Calculated properties

Sc2Te3 (space group C2/m) by r2SCAN+rVV10 => volume 30 Å³/atom; vs measured: Sc2Te3 (Fddd): volume 29.41 Å³/atom (298 K, diffraction)
CdZnSi2As4 (space group #82) by r2SCAN+rVV10 => volume 22 Å³/atom